DFT results

r2SCAN+rVV10 predicts that Au(100)/MnO₂(100) has a shortest interfacial contact distance of 2.20 Å and a potential step due to the interface dipole of -2.03 eV.
r2SCAN gives the (100) surface of Co6GaGe [P4/mmm] a γ_surf of 1.82 J/m2.
r2SCAN+rVV10 predicts that Mg(101̄0)/RbCaF₃(100) has a shortest interfacial contact distance of 2.03 Å and a potential step due to the interface dipole of 2.74 eV.
r2SCAN+rVV10 gives CaGa₄O₇(201̄)/MoSe₂(0001) an interfacial work of separation of 0.389 J/m2, a shortest interfacial contact distance of 2.93 Å and a potential step due to the interface dipole of 0.373 eV.
r2SCAN+rVV10 predicts that a ZrSeS/PtTe₂ heterobilayer (remark: unreliable, as it has next to no gap) has an E_bind of 14.5 meV/Å^2, a van der Waals gap of 3.48 Å and an interface dipole barrier of 0.326 eV.
r2SCAN+rVV10 predicts that Mg₂NF(001)/MoSe₂(0001) has an interfacial work of separation of 0.486 J/m2, a shortest interfacial contact distance of 2.82 Å and a potential step due to the interface dipole of -0.398 eV.
r2SCAN+rVV10 with HSE06 band edges gives CoF₂(100) on Ga₂AsP(100) [zincblende (110)] a barrier height for holes going from CoF₂ to Ga₂AsP of -2.14 eV and a barrier height for electrons going from Ga₂AsP to CoF₂ of 1.07 eV.
r2SCAN gives orthorhombic dichromium boride a volume of 9.4 Å³ per atom. When Cr2B (I4/mcm) is measured, the volume is 9.67 Å³/atom (diffraction).
r2SCAN+rVV10 predicts that P21/c Ba3P14(011) on P63/mmc WSe2(0001) has an interfacial work of separation of 0.155 J/m2, a shortest interfacial contact distance of 3.02 Å and a potential step due to the interface dipole of -0.135 eV.
r2SCAN with HSE06 band edges predicts that the OsSi–a-HfO₂ interface (remark: a learned potential made the glass; doubtful) has a Schottky barrier height for holes of 3.85 eV.
r2SCAN+rVV10 gives Ti₂GaN(0001)/ZrGe₂(010) an interfacial work of separation of 4.73 J/m2, a shortest interfacial contact distance of 2.62 Å and a contact potential difference of -0.393 eV.
HSE06+SOC gives CdMgS (Cd content 43.75%)/MgS, coherently strained to (110)-oriented Cd₀.₄₃₇₅Mg₀.₅₆₂₅S a barrier height for electrons going from Cd₀.₄₃₇₅Mg₀.₅₆₂₅S to MgS of 0.669 eV, a barrier height for holes going from Cd₀.₄₃₇₅Mg₀.₅₆₂₅S to MgS of 0.394 eV, a calculated energy gap of Cd₀.₄₃₇₅Mg₀.₅₆₂₅S of 3.27 eV and a calculated energy gap of MgS of 4.33 eV.
r2SCAN+rVV10 predicts that PrHg(111)/Cs₂O(0001) (remark: this method failed a lab check: work of separation) has an interfacial work of separation of 0.362 J/m2.
r2SCAN+rVV10 with HSE06 band edges predicts that Y₂Si₂O₇(110) on ZnTe(110) has a barrier height for holes going from Y₂Si₂O₇ to ZnTe of -2.93 eV and a barrier height for electrons going from ZnTe to Y₂Si₂O₇ of 1.66 eV.
r2SCAN+rVV10 gives TiN(100)/MgTe₂O₅(010) (remark: this method failed a lab check: work of separation) an interfacial work of separation of 1.38 J/m2.
r2SCAN predicts that Tb/InAs(001) has a specific interfacial energy of -2.96 J/m2.
r2SCAN+rVV10 predicts that TiGe₂(111)/Cu(100), fit 3 has an interfacial work of separation of 2.71 J/m2, a shortest interfacial contact distance of 2.33 Å and a contact potential difference of -0.154 eV.
r2SCAN+rVV10 with HSE06 band edges predicts that Y₆WO₁₂(101̄1) on hexagonal BN(0001) has a barrier height for holes going from Y₆WO₁₂ to BN of -0.237 eV and a barrier height for electrons going from BN to Y₆WO₁₂ of -1.34 eV.
r2SCAN+rVV10 predicts that Pmmn CuTe(001) on P63/mmc BN(0001) has a shortest interfacial contact distance of 3.59 Å and a potential step due to the interface dipole of 0.200 eV.
r2SCAN+rVV10 predicts that Sc₃InN(100)/TiN(100), fit 2 has an interfacial work of separation of 3.58 J/m2, a shortest interfacial contact distance of 2.19 Å and a contact potential difference of 0.509 eV.
r2SCAN predicts that MnGa₂ [P4/mmm, #123] has a calculated VBM–CBM gap of 0.00 eV.
r2SCAN+rVV10 gives Al(111)/TiTc(111) an interfacial work of separation of 4.67 J/m2, a shortest interfacial contact distance of 2.40 Å and a contact potential difference of -0.0668 eV.
r2SCAN+rVV10 gives BaHBr(001)/Si(100), fit 2 a shortest interfacial contact distance of 2.67 Å and a potential step due to the interface dipole of -0.603 eV.
r2SCAN+rVV10 predicts that CuScO₂(112̄2)/AgAlS₂(101), fit 2 has an interfacial work of separation of 1.82 J/m2, a shortest interfacial contact distance of 1.75 Å and a potential step due to the interface dipole of -1.88 eV.